Calculated properties

Task: estimate the HSE06@PBE result for antifluorite Li2O (+2% biaxial strain in (111), no Poisson relaxation).
Answer: calculated smallest direct gap 6.843 eV

Q: What does PW91 give for TaNbBi2 in #44?
A: The lowest optical-branch frequency at the BZ center (negative for an imaginary mode) is 77.52 cm⁻¹.

Q: What does MEAM (force field) give for NiCu3 in R-3m (+2% biaxial strain in the (0001) plane)?
A: The V/N is 11.9 Å³ per atom.

When SrSnO3 (Pnma) is measured, the volume is 13.13 Å³/atom (diffraction).
Q: What does DFT (PBEsol) give for SrSnO3 in R-3?
A: The V/N is 14.7 Å³ per atom.

Q: What does DFT (PBEsol) give for YGa3 in Pm-3m?
A: The density is 6.639 g/cm3, the average nearest-neighbor distance is 2.976 Å, the lattice parameter along the a axis is 4.209 Å and the mean Y-site bond distance (CN = 12) is 2.976 Å.

Q: What does DFT (PBEsol) give for Pd5PtGe3 in #38 (biaxial ε∥ = -3%, (001) plane)?
A: The DOS near EF (about ±0.2 eV) is 0.223 states/eV per atom, the energy relative to the unstrained structure is 13.95 meV/atom and the mean in-plane stress σ∥ (positive = tensile) is -4.733 GPa.

Task: estimate the MACE-MPA-0 (machine-learned potential) result for Ag6Al5GaO12 in P-31m.
Answer: bulk modulus B0 155 GPa

In experiments on unstrained BN (phase not stated), the band gap is 6.0 eV (indirect).
Q: What does HSE06@PBE give for w-BN (uniaxially strained by +2% along [1-100])?
A: The calculated band gap is 6.54 eV.

Q: What does DFT (PBEsol) give for Ni2PAs in C2/m (at 6 GPa)?
A: The first-shell Ni bond distance (max.) is 2.555 Å and the volume change is -3.269 %.

Task: estimate the r2SCAN meta-GGA result for Sn2Ge5Si in #160 (remark: doubtful).
Answer: DOS near EF (about ±0.2 eV) 0.030 states/eV per atom

Task: estimate the DFT (PBEsol) result for GaBP2 in #46.
Answer: calculated band gap 0.51 eV

Q: What does DFT (PBEsol) give for LaH2F in #191 (uniaxially strained by -1% along [11-20]) (remark: without LO-TO splitting)?
A: The maximum zone-center phonon frequency (no LO-TO splitting) is 1139 cm⁻¹.

Task: estimate the DFT (PBEsol) result for GaAl2BN4 in #6.
Answer: calculated smallest direct gap 3.152 eV

As measured, unstrained ZnSe (wurtzite, P63mc) has a band gap of 2.8 eV (300 K, direct).
Task: estimate the GLLB-SC result for wurtzite ZnSe in #186 (+3% biaxial strain in (0001), no Poisson relaxation).
Answer: calculated band gap 2.10 eV

Task: estimate the HSE06@PBE result for Ge2NPO in #9 (biaxial ε∥ = +2.4%, (001) plane).
Answer: calculated smallest direct gap 3.264 eV

Q: What does LDA (VWN) give for CdMnTe2 in #164 (uniaxially strained by -3% along [0001])?
A: The net magnetic moment μ is 1.04 μB/atom.

When BaFCl (P4/nmm) is measured, the volume is 23.56 Å³/atom (diffraction).
Q: What does PBEsol+D3 give for BaFCl in #129?
A: The V/N is 22.3 Å³ per atom.

Task: estimate the DFT (PBEsol) result for SnGeSi10 in #8 (biaxial ε∥ = +2.4%, (001) plane).
Answer: lattice parameter along the a axis 17.50 Å, unit cell dimension b 4.010 Å, unit-cell parameter c 7.764 Å, density 2.961 g/cm3, average nearest-neighbor distance 2.396 Å and minimum distance from Si to its nearest neighbors 2.351 Å

Q: What does BLYP give for Ta2Nb2MoC5 in #44?
A: The DOS near EF (about ±0.2 eV) is 0.439 states/eV per atom.

Q: What does WC give for Mn2SnS4 in #65 (biaxial ε∥ = +1.2%, (001) plane) (remark: doubtful)?
A: The DOS near EF (about ±0.2 eV) is 0.069 states/eV per atom.

Task: estimate the DFT-LDA result for Mo4SeTe7 in #6 (biaxial ε∥ = +3%, (001) plane).
Answer: directionally averaged hole effective mass (harmonic mean) 1.138 mₑ

Task: estimate the DFT (PBE) result for α-WO3 in #129 ([110] axis strained by +3%, remaining dimensions unchanged).
Answer: lowest optical-branch frequency at the BZ center (negative for an imaginary mode) -341.0 cm⁻¹

Task: estimate the DFT (PBE) result for Cu2Zn3O5 in #160.
Answer: density 5.529 g/cm3, average nearest-neighbor distance 1.974 Å, lattice parameter along the a axis 3.243 Å, unit-cell parameter c 39.90 Å and mean Cu-site bond distance (CN = 4) 1.987 Å

Task: estimate the DFT (PBE) result for La2LuAlO6 in #123.
Answer: calculated band gap 1.37 eV